Calculated properties

crystal  space group  case  experimental value  theory  remark  result
Sb2Te3  Pnma  sheet, 2 layers  -  DFT-LDA  -  ionization energy 4.85 eV
Fe2AsCl  P4mm, No. 99  sheet, 1-layer slab  -  rev-vdW-DF2  -  energy of formation -0.05 eV/atom
GaAl2Sb2As  P3m1, No. 156  neutral interstitial Ga (Ga_{i}), 24-atom supercell  -  DFT (PBE)  doubtful  net spin moment of the cell 0.194 μB; largest spin moment on one atom 0.015 μB
In5NP2As2  R3m, No. 160  (11-20) facet, 6.2-Å-thick slab  -  DFT (PBE)  -  mean distance to the nearest neighbour 2.458 Å; distance between the film's outermost nuclei 4.958 Å; shortest distance between two atoms 2.104 Å
InGa2Al2Sb5  R3m, No. 160  -  -  PET-OMat-S+D3(BJ) (machine-learned potential)  -  elastic constant C44 22.93 GPa
TiNiGeV  Pmn2_1, No. 31  (100) facet, 4.2-Å-thick slab  -  optB88-vdW  -  work function 4.52 eV
orthorhombic GeS  -  -  smallest direct gap = 1.59 eV (single crystal, 295 K, photoreflectance)  HSE03  -  calculated smallest direct gap 1.605 eV
ZrMoSe2Te2  P3m1  Sb substituting for Se (next to 3 Zr), 12.5% Sb  -  rev-vdW-DF2  -  lattice constant a 3.536 Å; lattice constant c 13.82 Å; mean distance from the doped site to its 3 nearest neighbours 2.904 Å; change in volume per atom -0.170 %
SnSi2Ge3  Imm2, No. 44  (010) facet, 6.1-Å-thick slab passivated with hydrogen  -  DFT (PBE)  -  ionization energy 4.35 eV
Sc5InN6  P-3m1, No. 164  -  -  WC  -  calculated widest gap near the Fermi level 0.319 eV; calculated gap between filled and empty levels 0.319 eV
GaAlN2  P3m1, No. 156  neutral Ga-site vacancy (V_{Ga}) (site 3 of 3), vs. pure elements, 48 atoms/cell  -  DFT (PBEsol)  doubtful: it includes the strain energy of another functional's geometry  defect formation energy 7.64 eV
LiCoF4  P2_1/c, No. 14  (010) facet, 7.2-Å-thick slab  -  r²SCAN+rVV10  not the ground state  net moment 0.56 μB/atom
Ga2AlP2Sb  I-4m2, No. 119  (100) facet, 8.1-Å-thick slab  -  HSE06@PBE  -  calculated band gap 1.29 eV
C49 HfSi2  Cmcm, No. 63  neutral Hf antisite on the Si site (Hf_{Si}) (next to 6 Hf and 2 Si), silicon-rich, 30 atoms/cell  -  TPSS  doubtful: it includes the strain energy of another functional's geometry  defect formation energy 3.15 eV
HfTiO4  P21  (100) surface, 4.9 Å film  -  AM05  -  electron affinity 4.50 eV
AuCu3  P-6m2  -  -  MACE-MPA-0 (machine-learned potential)  -  elastic constant C44 32.14 GPa
beta-Ag2Te  P2_1/c, No. 14  -  -  DFT-LDA  -  density of states within about 0.4 eV of the Fermi level 0.142 states/eV per atom
Ba4Bi3  I-43d, No. 220  Pb at the Bi position (Pb_{Bi}), 1-in-12 replacement  -  PET-OMat-S (machine-learned potential)  -  substitution energy 1.04 eV
MgCdIn4O8  F-43m  -  -  DFT (PBEsol)  doubtful  hole mass (harmonic mean over directions) 7.644 m_e
CdZn2Te2Se  P3m1, No. 156  -  -  Stillinger-Weber (force field)  -  elastic constant C44 23.81 GPa; highest zone-centre vibration of the computed cell 300.8 cm⁻¹; energy of mixing from CdZn2Se3 and CdZn2Te3 in the P3m1 structure 41.60 meV/atom
InGaBi2  P3m1, No. 156  -  -  DFT (PBEsol)  -  lattice constant a 4.601 Å; lattice constant c 7.594 Å; density 7.185 g/cm³; mean distance to the nearest neighbour 2.790 Å; shortest distance between two atoms 2.752 Å
SrMgSe2  P4/mmm  -  -  r²SCAN+D3(BJ)  doubtful: the cell and its end members may not have kept one structure  energy of mixing from MgSe and SrSe in the Fm-3m structure 183.3 meV/atom
orthorhombic BaF2  -  -  refractive index = 1.518 (9-coordinated Ba, at 589 nm, mean over crystal directions if anisotropic); BaF2 (fluorite, Fm-3m): electronic permittivity = 2.15 (298 K)  DFT (PBEsol)  -  mean electronic relative permittivity 2.628; long-wavelength refractive index (mean over directions) 1.621
MgZnO2  R-3m  neutral Mg vacancy, 32-atom cell  -  WC  -  net spin moment of the cell 1.992 μB; largest spin moment on one atom 0.209 μB